Calculated properties

[PBEsol] Ru3Ga2Al, (010) film, about 13 Å thick ({110} on the underlying cubic axes), with Ge for the outermost Ga: DOS near EF (about ±0.2 eV) = 0.848 states/eV per atom
[HSE06] ordered Cd₀.₅Zn₀.₅Se (R3m, rhombohedral), (11-20) facet, 10.3 Å slab: theoretical VBM–CBM gap = 2.4 eV; vs observed: bulk Cd0.5Zn0.5Se (alloy, F-43m): band gap = 2.1 eV (experimental value quoted from Adachi's 2009 compilation)
[HISS] Ti₆PtTe₂ (P-62m, hexagonal), (10-10) facet, 12.5 Å slab (remark: doubtful: it includes the strain energy of another functional's geometry): surface energy per unit area = 1.5 J/m2
[vdW-DF2] KCoCl3 (P63/mmc), (10-10) surface, 17.7 Å film (remark: doubtful: it includes the strain energy of another functional's geometry): surface energy per unit area = 0.2 J/m2
[LDA] TiCuAl (P-6m2, hexagonal), (11-20) facet, 6.3 Å slab: electron work function = 4.6 eV
[r2SCAN] Rh₂AgZn₃ (P4/mmm, tetragonal), neutral vacancy on the Rh sublattice (V(Rh)), simulation box of 24 atoms: mean outward NN displacement Δr around the defect = -0.038 Å, largest displacement of a host atom = 0.103 Å
[PET-OMAD-S+D3(BJ) (machine-learned potential)] CdHg₂SeTe₂ (Cmc2₁, orthorhombic), (100) facet, 20.2 Å slab: surface energy per unit area = 0.4 J/m2
[HSE06] ordered Cs₀.₅Rb₁.₅PdH₂ (Amm2, orthorhombic): formation energy from the elements = -0.3 eV per atom
[AM05] ZnTiN2 (I-42d), neutral Zn-on-Ti antisite, 40-atom cell: total spin moment per cell = 2 μB, max. atomic spin moment ms = 0.238 μB
[PBEsol] FeCo₂Ga (P4/mmm, tetragonal), neutral vacancy on the Ga sublattice (V(Ga)), simulation box of 32 atoms: DOS near EF (about ±0.4 eV) = 0.734 states/eV per atom, electron spin polarization in an energy window around EF = -19.55 %, total spin moment per cell = 37.97 μB, max. atomic spin moment ms = 2.757 μB
[r2SCAN] Fe₃Co₂ (P4/mmm, tetragonal), (110) facet, 7.9 Å slab: DOS near EF (about ±0.2 eV) = 0.514 states/eV per atom, electron spin polarization in an energy window around EF = -50.88 %, max. atomic spin moment ms = 3.144 μB
[LDA] Cu₂NiSnO₄ (P2/m, monoclinic), Cd at the Cu position (Cd(Cu)) (site 1 of 2), 1 out of 8 (remark: doubtful: the moment doesn't fit the electron count, so bands are partly filled on this k-mesh): theoretical gap between the highest occupied and lowest unoccupied levels = 0.000 eV